DFT results

lithium niobate-type zinc metagermanate was studied in WC, where its volume equals 10 Å³/atom.

In experiments on unstrained NiSi (Pnma), the volume is 12.10 Å³/atom (diffraction). B20 NiSi in P213 (-2.4% uniaxial strain along [111]) was studied in DFT (r2SCAN), where its volume equals 11 Å³/atom.

Within PET-MAD-S 1.6 (machine-learned potential), Rb2Ra2S2O in Cm is found to have a volume of 38 Å³/atom.

RuSn in P2_13 was studied in hybrid DFT (HSE06), where its volume equals 17 Å³/atom.

Within DFT (r2SCAN), ordered Ca2Se0.5S2.5 in Cm is found to have a volume of 23 Å³/atom.

Hf3S2SeTe3 in R3 was studied in rVV10, where its volume equals 28 Å³/atom.

Measurements on NiSc (Pm-3m) find a volume of 15.94 Å³/atom (diffraction). Within SevenNet-l3i5 (machine-learned potential), NiSc in Cmcm is found to have a volume of 17 Å³/atom.

When BaPbO3 (C2/m) is measured, the volume is 15.47 Å³/atom (diffraction). tetragonal perovskite barium plumbate was studied in DFT (r2SCAN), where its volume equals 16 Å³/atom.

ordered RbSi0.5Ge0.5H3 in Pm was studied in SCAN+rVV10, where its volume equals 18 Å³/atom.

Within HSE12s, TaWNb4 in Cmmm is found to have a volume of 17 Å³/atom.

As measured, AlTaO4 (C2/m) has a volume of 11.73 Å³/atom (diffraction). Within r2SCAN+rVV10, AlTaO4 (aluminium tantalate) in C2/m is found to have a volume of 12 Å³/atom.

Cs2NaInBr3Cl3 in Fmm2 was studied in MACE-MPA-0 (machine-learned potential), where its volume equals 34 Å³/atom.